First-principles data

Ge4Ni3Pt (Pm, monoclinic) by vdW-DF-cx → calculated energy gap 0.00 eV
Hf3S4Se2 (Cm), +1% biaxial strain in the (010) plane by PBE+D3(BJ) → volume 22.9 Å3/atom
C3Ta2W (P-3m1, trigonal) by PET-OMat-S (machine-learned potential) → wavenumber of the lowest-lying optical phonon at the Brillouin zone centre (negative if imaginary) 69.76 cm-1
antiferrodistortive strontium titanate by DFT-PBEsol → calculated energy gap 1.92 eV; vs lab value: band gap = 3.22 eV (perovskite, single crystal, 8 K, photoluminescence)